DFT results

Compound & Space group & Case & Method & Volume [Å³/atom] & experiment \\
\hline
L10 FeNi & - & +0.5% (001) biaxial strain & r²SCAN & 11.2 & unstrained FeNi (P4/mmm): volume 11.49 Å³/atom (diffraction) \\
InTiO3 & Pm-3m & - & GGA-PBEsol & 11.6 & - \\
Gd3RhGeSi & Pnma & - & PBE+U & 23.7 & - \\
Zr$_2$TiHfO$_8$ & #121 & +0.75% (001) biaxial strain & r²SCAN & 11.1 & - \\
hafnium germanate & #88 & - & r²SCAN & 10.3 & volume 10.34 Å³/atom (diffraction) \\
InBe$_3$ & #187 & - & PET-OMAD-S (machine-learned potential) & 13.1 & - \\
W3MoO12 & P4 & -1.2% biaxial strain in the (100) plane & GGA-PBEsol & 13.2 & - \\
Mo$_3$WNb$_3$ & #160 & +2% (0001) biaxial strain & GGA-PBEsol & 17.1 & - \\
Au$_8$CuAg$_3$ & #21 & - & PBE+D3(BJ) & 17.9 & - \\
SiF4 & I4/mmm & at 2 GPa & PET-MAD-S 1.6+D3(BJ) (machine-learned potential) & 9.7 & SiF4 (I-43m) at ambient pressure: volume 15.83 Å³/atom (diffraction) \\
Ba3Co2MoO9 & P63/mmc & - & PBE+U & 12.9 & - \\
wurtzite BAs & P63mc & - & PBEsol+D3(BJ) & 13.3 & BAs (F-43m): volume 13.63 Å³/atom (diffraction) \\
Zn$_5$CdS$_6$ & #156 & -1.5% (0001) biaxial strain & MACE-MPA-0 (machine-learned potential) & 20.7 & - \\
MoMnCa$_2$O$_6$ & #166 & - & PBE+U & 13.1 & - \\
Cd3HgSe4 & R3m & - & DFT-LDA & 27.7 & - \\
PdCo3 & R-3m & -1.5% biaxial strain in the (0001) plane & MEAM (force field) & 11.9 & - \\
BiK$_3$Cl$_6$ & #225 & - & DFT-LDA & 32.9 & - \\
AlGaScN$_3$ & #107 & -1.5% [110] uniaxial strain & MACE-MPA-0 (machine-learned potential) & 10.1 & - \\
hexagonal lanthanum oxysulphide & #164 & -1.2% [0001] uniaxial strain & GGA-PBEsol & 19.1 & unstrained La2O2S (P-3m1): volume 19.70 Å³/atom (diffraction) \\
Sn$_4$NiAu$_3$ & #164 & - & GGA-PBEsol & 20.8 & - \\
ordered In0.5Ga0.25Al0.25P & Pm & - & GGA-PBEsol & 22.6 & - \\
BiNb$_6$Sb & #200 & - & PET-MAD-S 1.6 (machine-learned potential) & 18.9 & - \\
CuPt-ordered Ga$_{0.5}$Al$_{0.5}$As & - & - & GGA-PBEsol & 23.0 & - \\
lead zirconate titanate 50/50 & #160 & - & MACE-MPA-0+D3(BJ) (machine-learned potential) & 13.7 & - \\
BST 50/50 & #123 & - & GGA-PBE & 12.6 & - \\
ordered Ir$_2$Si$_{0.5}$Ge$_{0.5}$ & #187 & - & GGA-PBE & 14.3 & - \\
Co$_2$Mn$_2$N & #65 & - & GGA-PBE & 10.5 & - \\
Ge$_5$Si & #164 & -2% (0001) biaxial strain & r²SCAN & 21.5 & - \\
ordered Hg$_{0.5}$Cd$_{0.5}$S & #156 & - & SevenNet-l3i5+D3(BJ) (machine-learned potential) & 25.7 & - \\
α2-trititanium aluminide & - & - & GGA-PBEsol & 16.1 & volume 16.72 Å³/atom (300 K, diffraction) \\
Ti3Nb2Cu5 & P3m1 & - & r²SCAN & 14.8 & - \\
Mo$_2$W$_2$NbSi$_{10}$ & #69 & +0.8% (100) biaxial strain & PET-OMAD-S (machine-learned potential) & 13.7 & - \\